First-principles data

According to MACE-MPA-0 (machine-learned potential), ordered Hf₀.₇₅Zr₀.₂₅O₂ (Cmmm) has a cell volume per atom of 11.0 A^3/atom. According to DFT (LDA), RuSe₂ (P6₃/mmc) has a cell volume per atom of 19.2 A^3/atom. Experimentally, RuSe2 (Pa-3) has a volume of 17.42 Å³/atom (diffraction). At the DFT-PBEsol level, TiTaC (Imma) (+0.75% biaxial strain in the (001) plane) shows a cell volume per atom of 13.2 A^3/atom. At the PET-OMat-S (machine-learned potential) level, CoZnO2 (P3m1) (-3% biaxial strain in the (0001) plane) (remark: not the ground state) shows a cell volume per atom of 12.0 A^3/atom. According to SevenNet-l3i5 (machine-learned potential), CoCuGaSb (Pmc2₁) has a cell volume per atom of 15.8 A^3/atom. At the PET-OMat-S (machine-learned potential) level, InGa5N6 (R3) (+0.8% biaxial strain in the (11-20) plane) shows a cell volume per atom of 12.6 A^3/atom. At the DFT-PBEsol level, ordered Mg₀.₅Cd₀.₅SnO₃ (R3) (-1% uniaxial strain along [1-100]) shows a cell volume per atom of 12.1 A^3/atom. According to GFN1-xTB (tight binding), wurtzite GaN (P63mc) has a cell volume per atom of 13.0 A^3/atom. As measured, it has a volume of 11.52 Å³/atom (diffraction). According to PBE+D3(BJ), ordered In₀.₅GaAl₀.₅Se₃ (R3) has a cell volume per atom of 22.4 A^3/atom. According to MACE-MPA-0 (machine-learned potential), Y₃AlN₄ (P-43m) has a cell volume per atom of 16.4 A^3/atom. At the rev-vdW-DF2 level, ordered Ta₀.₅Nb₀.₅WSe₄ (P-6m2) shows a cell volume per atom of 21.4 A^3/atom. According to DFT-PBEsol, Pb₃S₂Se (P31m) has a cell volume per atom of 32.6 A^3/atom. At the PBEsol+D3(BJ) level, KLaZr₂O₆ (I-42m) (at 1.5 GPa) shows a cell volume per atom of 13.3 A^3/atom. According to rev-vdW-DF2, beta-SnSe (-1.5% biaxial strain in the (010) plane) has a cell volume per atom of 26.2 A^3/atom. Measurements on unstrained SnSe (Fm-3m) find a volume of 27.27 Å³/atom (diffraction). According to DFT-PBE, chalcopyrite LiInSe₂ (I-42d) has a cell volume per atom of 27.0 A^3/atom. At the DFT (r2SCAN) level, fluorite-type MgF2 (Fm-3m) shows a cell volume per atom of 9.9 A^3/atom. Experiment gives MgF2 (P42/mnm) a volume of 10.73 Å³/atom (diffraction). At the PET-MAD-S 1.6 (machine-learned potential) level, In2AlPAs2 (Imm2) shows a cell volume per atom of 25.6 A^3/atom. According to PET-OMat-S (machine-learned potential), ordered Zr₀.₂₅Ti₀.₇₅Si₂ (C222) (-1% uniaxial strain along [100]) has a cell volume per atom of 14.7 A^3/atom. At the DFT (r2SCAN) level, HfWCN (P3m1) shows a cell volume per atom of 11.2 A^3/atom. According to PET-MAD-S 1.6 (machine-learned potential), chalcopyrite ZnGeP2 (I-42d) (-1% biaxial strain in the (001) plane) has a cell volume per atom of 19.8 A^3/atom. As measured, unstrained ZnGeP2 (I-42d) has a volume of 20.05 Å³/atom (diffraction). At the PET-MAD-S 1.6 (machine-learned potential) level, anatase (TiO₂) (at 10 GPa) shows a cell volume per atom of 10.7 A^3/atom. In experiments on TiO2 (I41/amd) at ambient pressure, the volume is 11.35 Å³/atom (298 K, diffraction). According to SevenNet-0 (machine-learned potential), NaBaBi (P-62m) (+0.75% biaxial strain in the (0001) plane) has a cell volume per atom of 38.7 A^3/atom. When unstrained NaBaBi (P-62m) is measured, the volume is 36.16 Å³/atom (diffraction). According to DFT (LDA), Al5BN3As3 (Cm) (at 3 GPa) has a cell volume per atom of 13.8 A^3/atom. At the PET-OMAD-S (machine-learned potential) level, ordered GeS₀.₂₅Se₀.₇₅ (Pmmm) shows a cell volume per atom of 20.9 A^3/atom. According to PBE+D3(BJ), WSe₃ (P4/ncc) (-1.5% biaxial strain in the (001) plane) has a cell volume per atom of 27.6 A^3/atom. According to DFT (LDA), PdPtCo₂O₄ (C2/m) has a cell volume per atom of 9.8 A^3/atom. According to DFT-PBEsol, L21 Co₂MnSb has a cell volume per atom of 13.0 A^3/atom. At the DFT-PBE level, VNbN2 (P3m1) shows a cell volume per atom of 12.0 A^3/atom. At the PBE+D3(BJ) level, AlPN₂ (P-6m2) shows a cell volume per atom of 12.2 A^3/atom. At the SevenNet-l3i5 (machine-learned potential) level, L12-ordered Pt₃Ni shows a cell volume per atom of 14.6 A^3/atom. At the DFT-PBEsol level, CSi₂ (Cm) shows a cell volume per atom of 13.0 A^3/atom. At the PET-OMat-S+D3(BJ) (machine-learned potential) level, ordered W₀.₅Mo₀.₅S₂ (P-6m2) (+1% biaxial strain in the (0001) plane) shows a cell volume per atom of 17.8 A^3/atom.